DFT results

Q: What does r2SCAN give for PPd₆(103) (#139)?
A: The surface energy is 1.6 J/m².

Q: What does r²SCAN+rVV10 give for orthorhombic tritantalum pentanitride?
A: The energy of formation is -1.3 eV per atom.
In experiments on it, the formation enthalpy is -849.8 kJ/mol (powder, high-temperature oxide melt drop solution calorimetry).

Q: What does ΔSCF with r²SCAN (spin-purified singlet) give for hBN with C on B(0,0) B(1,0) B(1,1) N(0,-1) N(0,0) N(1,1) and O on N(2,1) and Be on B(1,-1) at (+3, −1)% strain?
A: The zero-phonon line is 2.172 eV.

Task: estimate the r2SCAN result for dilithium molybdate (#122).
Answer: density 3.31 g/cm³ and cohesive energy 5.18 eV/atom
Measurements on Li2MoO4 (R-3) find a density of 3.03 g/cm³ (single crystal).